Computed values

Au2RbCsO2 (space group #71); MACE-MPA-0 (machine-learned potential); average volume per atom: 27.0 Å^3/atom
AuInSn2 (space group R3m); DFT (PBEsol); average volume per atom: 25.7 Å^3/atom
Hg2SSe (space group #122); TM; average volume per atom: 27.6 Å^3/atom
AlMg2NaSe4 (space group #121); HSE06 hybrid DFT; average volume per atom: 26.4 Å^3/atom
orthorhombic gersdorffite (nickel arsenide sulfide); MACE-MPA-0 (machine-learned potential); average volume per atom: 15.4 Å^3/atom [observed: NiAsS (P213): volume = 15.34 Å³/atom (diffraction)]
Pd2CuAl (space group I4/mmm); DFT (PBEsol); average volume per atom: 13.4 Å^3/atom
HfTiSnS6 (space group Cm); HSE06+D3; average volume per atom: 22.0 Å^3/atom
CaBaSb (space group #129); vdW-DF2; average volume per atom: 39.7 Å^3/atom